Computed values

DFT-r2SCAN gives orthorhombic Na2CuO2 (space group Immm) a largest atomic magnetic moment of 0.60 μ_B, a net magnetization of 0.00 T and a min(E_non-FM) − EFM of -13 meV per magnetic atom.
DFT-r2SCAN predicts that Ti5V2B12 (space group Immm) has a net magnetic moment μ of 0.00 μB/atom.
DFT-r2SCAN predicts that monoclinic rubidium indium diphosphate (space group P2_1/c) has a volume per atom of 14.8 Å³/atom. Measurements on it find a volume of 14.66 Å³/atom (293 K, diffraction).
DFT-PBE predicts that hexagonal Ba5Sb3Cl (space group P6_3/mcm) has a ΔEf of -1.38 eV atom⁻¹.
DFT-PBE predicts that rhombohedral Li5Ti4Ni5Al6 (space group R3m) has a ΔEf of -0.45 eV atom⁻¹.
r²SCAN+U predicts that orthorhombic Ni2NbO3F3 (space group Pmn2_1) has a volume per atom of 11.4 Å³/atom.
DFT-r2SCAN predicts that cubic LuNiP (space group F-43m) has a net magnetic moment μ of 0.00 μB/atom.
PBEsol+DMFT at 600 K with a fixed double counting, paramagnetic predicts that LiCo4Se4 (space group Pmm2) (double counting: fixed, kelvin: 600) has an energy gap from paramagnetic DMFT of 0.0 eV, a mass enhancement m*/m from DFT+DMFT of 2.1, an electronic specific heat coefficient γ per formula unit from dynamical mean-field theory of 81.7 mJ/(mol K²), a largest long-lived local moment along one axis in paramagnetic DMFT of 0.9 μ_B and a largest DMFT instantaneous on-site magnetic moment (z component) of 1.71 μ_B.
DFT-r2SCAN predicts that tetragonal Zr2NbRu (space group P4/mmm) has a volume per atom of 18.9 Å³/atom.
DFT-r2SCAN predicts that orthorhombic NaFeS2 (space group Cmce) has a net magnetic moment μ of 0.00 μB/atom.
DFT-r2SCAN predicts that triclinic CsP3O8 (space group P1) has a volume per atom of 16.9 Å³/atom.
DFT-HSE06 gives rhombohedral BaUIr2 (space group R-3m) a mass per unit volume of 11.85 g/cm³.
r²SCANh predicts that tetragonal SiS2 (space group I-42d) has a computed VBM–CBM gap of 4.17 eV.
DFT-r2SCAN predicts that tetragonal Fe2Co2RhIr3 (space group P4/mmm) has a mass per unit volume of 14.13 g/cm³, an energy relative to the most stable decomposition products of 71 meV atom⁻¹, an atomisation energy per atom of 5.75 eV atom⁻¹ and a density of states at the Fermi level of 0.41 per eV per atom.
DFT-r2SCAN predicts that cubic Cu2ZnO4 (space group Fd-3m) (bands: r2scan) has a bandwidth W of the frontier d manifold of 1.59 eV, a magnitude of the largest tight-binding hopping matrix element of the frontier d bands of 0.122 eV and a variation in orbital energy among the frontier d orbitals of 0.00 eV.
DFT-r2SCAN gives Sc2TiFeRh4B2 (space group P4/mbm) a ΔEf of -0.84 eV atom⁻¹.